Computed values

crystal & symmetry & case & experiment & functional & cell volume per atom [Å3/atom] \\
\hline
In3AlP3As & P3m1 & - & - & DFT-PBEsol & 24.7 \\
platinum dibismuthide & I4/mmm, tetragonal & +1% biaxial strain parallel to (001) & unstrained PtBi2 (Pa-3): volume 25.09 Å³/atom (diffraction) & PBE+D3(BJ) & 24.4 \\
Ba$_{2}$SrTi$_{3}$O$_{9}$ & P4/mmm, tetragonal & - & - & DFT-PBEsol & 12.4 \\
Co4Ni3Cu & Pmmm & at 6 GPa & - & EAM (force field) & 10.8 \\
Al2 Ga1 In1 N4 & Pm & - & - & DFT-PBEsol & 11.8 \\
InGa5N6 & Cm & +1% uniaxial strain along [001] & - & DFT (r2SCAN) & 12.1 \\
Pd$_{3}$NiGe$_{2}$Si$_{2}$ & Pm, monoclinic & +1% biaxial strain parallel to (001) & - & MACE-MPA-0 (machine-learned potential) & 15.0 \\
thallium gallium ditelluride & I4/mcm, tetragonal & uniaxial strain ∥ [001]: -4.5% & unstrained TlGaTe2 (I4/mcm): volume 30.48 Å³/atom (diffraction) & DFT-PBE & 31.5 \\